formula, space group, case, method, average volume per atom [A^3/atom], observed
SiO₂, No. 180, +1% (10-10) biaxial strain, SCAN, 13.7, unstrained SiO2 (P6222): volume = 13.23 Å³/atom (diffraction)
AgAlSeTe, No. 9, -3.6% (001) biaxial strain, DFT (PBE), 27.5, -
A15 Nb₃Pt, No. 223, +3% (111) biaxial strain, DFT (PBEsol), 17.3, unstrained Nb3Pt (Pm-3n): volume = 16.96 Å³/atom (diffraction)
Na₂SrTa₂Te₇, No. 139, -, DFT (PBE), 35.6, -
Rh, -, -, DFT-LDA, 13.3, volume = 13.75 Å³/atom (diffraction)
AuBe5-type ZrNi₅, No. 216, -, PET-OMat-S (machine-learned potential), 12.4, -
Cu₂InGaSe₄, No. 82, +1.5% (110) biaxial strain, PET-OMAD-S+D3(BJ) (machine-learned potential), 22.4, -
cinnabar-type HgTe, -, -, rev-vdW-DF2, 32.1, HgTe (F-43m): volume = 33.85 Å³/atom (diffraction)
TiMo₃Al₂C₂, No. 156, +1% [0001] uniaxial strain, DFT (PBEsol), 13.1, -
In₂GaSbAs₄, No. 82, -, rev-vdW-DF2, 29.9, -
CuPt-ordered In₂AsSb, -, -, r2SCAN meta-GGA, 31.8, -
PtPdSi₂, No. 31, +0.8% [100] uniaxial strain, DFT (PBEsol), 14.7, -